{"compound": "HfZr3Si4", "space_group": "Pm", "method": "PBE", "DOS within ~0.2 eV of EF [states/eV per atom]": 0.262}
{"compound": "trigonal CrMnTe2", "space_group": "P-3m1", "system": "same cell size and shape as CrFeTe2", "method": "PBEsol", "remark": "doubtful", "DOS within ~0.2 eV of EF [states/eV per atom]": 1.263}
{"compound": "SiSe2", "space_group": "P3121", "method": "PBE", "energy per atom referenced to the P6222 structure [meV atom⁻¹]": -107.8}
{"compound": "ThO2", "space_group": "Fm-3m", "system": "-1% biaxial strain in the (001) plane", "experiment": "ThO2 (Fm-3m): highest zone-centre phonon 466 cm⁻¹ (by Raman spectroscopy, on a single crystal)", "method": "PBEsol+D3(BJ)-ATM", "remark": "without LO-TO splitting", "top zone-centre optical mode [1/cm]": 475}
{"compound": "orthorhombic TaSiCSn", "space_group": "Pmm2", "method": "r2SCAN", "a-axis lattice constant [Å]": 2.977, "b [Å]": 3.108, "lattice parameter c [Å]": 7.300, "ρ [g cm⁻³]": 8.353, "average nearest-neighbor distance [Å]": 2.135, "minimum first-shell distance around Ta [Å]": 2.702}
{"compound": "orthorhombic CdMg3SeTe3", "space_group": "Pmm2", "method": "PBEsol", "remark": "without LO-TO splitting", "top zone-centre optical mode [1/cm]": 276}
{"compound": "SnGe2SiO8", "space_group": "C2/m", "system": "+1% uniaxial strain along [001], other dimensions held", "method": "PBE+D3(BJ)", "electron effective mass [m_e]": 0.24}
{"compound": "trigonal Zn2HgSTe2", "space_group": "P3m1", "method": "Stillinger-Weber (force field)", "bulk modulus B0 [GPa]": 68}
{"compound": "tetragonal LuYAl2O6", "space_group": "I-42m", "method": "SevenNet-l3i5 (machine-learned potential)", "volume [Å3/atom]": 10.1}
{"compound": "MoTiCr2N4", "space_group": "P2/m", "method": "PBEsol", "E_form [eV per atom]": -0.85}
{"compound": "trigonal In3As2Sb", "space_group": "P3m1", "system": "[11-20] axis strained uniaxially by +1.5%", "method": "PBEsol", "a-axis lattice constant [Å]": 4.406, "lattice parameter c [Å]": 10.78, "ρ [g cm⁻³]": 5.585, "average nearest-neighbor distance [Å]": 2.666, "minimum first-shell distance around Sb [Å]": 2.768, "distance from Sb to its farthest first-shell neighbor [Å]": 2.821}
{"compound": "zinc-blende GaSb", "space_group": "F-43m", "experiment": "microindentation hardness 469 kgf/mm² (zinc blende, 20 g load, PMT-3 microhardness tester), longitudinal speed of sound 4.3 km/s, transverse speed of sound 2.52 km/s, Debye temperature 266 K (zincblende, 300 K)", "method": "PW91", "Vickers hardness (empirical model) [GPa]": 4.389, "vL (polycrystal) [km/s]": 3.998, "shear sound speed (polycrystalline) [km/s]": 2.335, "ΘD (elastic) [K]": 248.6}
{"compound": "rhombohedral PbSnS3", "space_group": "R3m", "system": "(0001) plane strained biaxially by +1.6%", "method": "rev-vdW-DF2", "remark": "doubtful: the average over energy may be far from the value at the Fermi level itself, and can even change the other way", "DOS within ~0.2 eV of EF [states/eV per atom]": 0.172}
{"compound": "hexagonal ZnTe", "space_group": "P63mc", "experiment": "ZnTe (F-43m): formation enthalpy -119.3 kJ/mol (298 K)", "method": "PBE", "E_form [eV per atom]": -0.46}
{"compound": "orthorhombic CoCu", "space_group": "Cmmm", "system": "pressurized to 5 GPa", "method": "PBEsol", "distance from Cu to its farthest first-shell neighbor [Å]": 2.874, "volumetric strain [%]": -2.346}
{"compound": "orthorhombic SbNbO4", "space_group": "Cmmm", "method": "PBE", "remark": "doubtful: the gap is so narrow that the bands may be inverted", "electron effective mass [m_e]": 0.22}
{"compound": "tetragonal TaAs", "space_group": "I41md", "system": "(001) plane strained biaxially by -0.75%", "method": "PBE", "volume [Å3/atom]": 17.5}
{"compound": "monoclinic LaCoSb3", "space_group": "C2/m", "method": "PBEsol", "avg. 1NN shell distance (Sb site) [Å]": 2.727}
{"compound": "Ag3ClBr2", "space_group": "P-3m1", "method": "r2SCAN", "lowest ω_opt(Γ) (< 0 if imaginary) [1/cm]": 37.31, "mean electronic dielectric constant ε∞": 5.013}
{"compound": "Ti3W3Sb2", "space_group": "R32", "method": "PET-MAD-S 1.6 (machine-learned potential)", "E_form [eV per atom]": -0.18}
{"compound": "rhombohedral Mg2AsI", "space_group": "R3m", "method": "vdW-DF", "remark": "without LO-TO splitting", "top zone-centre optical mode [1/cm]": 342}
{"compound": "ZrSn2S5Se", "system": "sheet", "method": "PBE", "remark": "doubtful", "electron effective mass [m_e]": 0.39}
{"compound": "orthorhombic CdZn2Te3", "space_group": "C2221", "system": "(100) plane strained biaxially by +1.5%", "method": "r2SCAN", "distance from Zn to its farthest first-shell neighbor [Å]": 2.680, "strain perpendicular to the (100) plane [%]": -1.790}
{"compound": "orthorhombic SiO2", "space_group": "Ibam", "system": "pressurized to 8 GPa", "experiment": "SiO2 (P3221) at ambient pressure: volume 13.03 Å³/atom (diffraction)", "method": "PBE+D3(BJ)", "volume [Å3/atom]": 10.5}